Simulation summary

| compound | space group | theory | result | observed |
|---|---|---|---|---|
| ZrLa$_2$CaO$_6$ | #14 | HSE | calculated minimum vertical gap between the valence and conduction bands 6.16 eV | - |
| Zr$_3$GeO$_7$ | #15 | r²SCANh | calculated minimum vertical gap between the valence and conduction bands 3.52 eV; calculated band gap including spin-orbit coupling 3.43 eV; crystallographic density D$_x$ 5.48 g/cm3; energy relative to competing phases 48 meV/atom | - |
| Zr$_2$NaN$_3$ | #164 | HSE | calculated minimum vertical gap between the valence and conduction bands 3.45 eV; calculated band gap including spin-orbit coupling 2.80 eV | - |
| CaAl2Si2-type BaCd2As2 | P-3m1 | HSE | calculated minimum vertical gap between the valence and conduction bands 0.98 eV | band gap = 0.73 eV (powder, photoluminescence) |
| cubic CdO$_2$ | - | r²SCANh | calculated minimum vertical gap between the valence and conduction bands 2.88 eV; crystallographic density D$_x$ 6.45 g/cm3; energy relative to competing phases 185 meV/atom | - |
| ordered ZnBe$_2$Se$_{0.5}$S$_{2.5}$ | #8 | HSE | calculated minimum vertical gap between the valence and conduction bands 4.68 eV | - |
| CuCdGeO4 | Imma | HSE | calculated minimum vertical gap between the valence and conduction bands 2.80 eV; crystallographic density D$_x$ 6.49 g/cm3; energy relative to competing phases 29 meV/atom | - |
| Bi$_3$Sb$_2$Br$_{15}$ | #36 | HSE | calculated minimum vertical gap between the valence and conduction bands 2.95 eV; calculated band gap including spin-orbit coupling 2.32 eV | - |